formula & symmetry & measured & functional & formation energy from the elements [eV atom⁻¹] \\
\hline
CrB$_4$O$_6$N & F-43m & - & r²SCANh & -2.39 \\
TaMn$_2$ & Fd-3m & TaMn2 (P63/mmc): formation enthalpy = -43 kJ/mol (give or take 0.026, by direct synthesis calorimetry) & r²SCAN & -0.05 \\
Ba$_4$Sr$_4$PbFe$_4$Hf$_2$O$_{16}$Br$_6$ & P2/m & - & r²SCAN+U & -2.66 \\
SnGeSiO6 & P312 & - & r²SCAN & -2.17 \\
K2NaAlH6 & Fm-3m & - & r²SCAN+rVV10 & -0.36 \\
DyWN$_3$ & Pna2$_1$ & - & r²SCAN & -1.21 \\
SbBO$_3$ & R-3c & - & r²SCAN & -1.81 \\
MgVO$_2$ & P4/mmm & - & r²SCAN+U & -2.57 \\
CaSm2Se4 & I-42d & - & HSEsol & -2.20 \\
WBSe$_3$ & P-3m1 & - & HSE06+D3 & -0.47 \\
CdInPS & Pmn2$_1$ & - & r²SCAN & -0.58 \\
zinc tin nitride & P3m1 & - & HSE06 & 0.17 \\
YCo$_2$Si$_2$ & I4/mmm & - & PBEsol & -0.90 \\
Lu$_2$Sc$_2$SiBiTe$_2$ & C2/m & - & r²SCAN & -1.13 \\
Sc(C2H3O3N2)(OH)F & P21 & - & HSE06 & -1.45 \\
Zr$_6$BeB$_{11}$ & P-62m & - & r²SCAN & -1.01 \\
carbon dioxide & I-42d & - & HSE06 & -0.93 \\
Cs$_4$HgGa$_{12}$Sb$_6$P$_4$ & R3 & - & r²SCAN & -0.35 \\
Ti3Ge & I-4 & - & r²SCAN & -0.49 \\
IrVO$_4$ & C2/m & - & r²SCAN+U & -1.67 \\
Ag$_2$HgGeTe$_3$S & Cm & - & r²SCAN+rVV10 & -0.12 \\
γ-tellurium(IV) oxide & - & TeO2 (P41212): formation enthalpy = -321 kJ/mol (298 K) & HSE06 & -0.94 \\
TlSbSe$_2$ & P2$_1$/c & - & r²SCAN+rVV10 & -0.38 \\
B19 Mg$_{0.5}$Cd$_{0.5}$ & - & formation enthalpy = -16.7 kJ/mol for MgCd (298 K) & r²SCAN & -0.11 \\
Sr$_7$Ga$_4$Al$_6$Ge$_{36}$ & P23 & - & r²SCAN & -0.22 \\
Sr$_3$NdO$_4$ & Pm-3m & - & r²SCAN+rVV10 & -3.00 \\
palladium monotelluride & R3m & PdTe (P63/mmc): formation enthalpy = -9 kcal/mol (298 K) & r²SCAN & -0.34 \\
CdP2 & Pna21 & - & HSEsol & -0.18 \\
LiNiAl$_2$ & Fm-3m & - & r²SCAN & -0.48 \\
Ca$_3$SnTe$_4$ & Cmcm & - & r²SCAN+rVV10 & -1.48 \\
Y4CoGa3W4O24 & P1 & - & r²SCAN+rVV10 & -2.76 \\
CrTc$_2$C$_2$ & P6$_3$/mmc & - & r²SCAN & 0.00 \\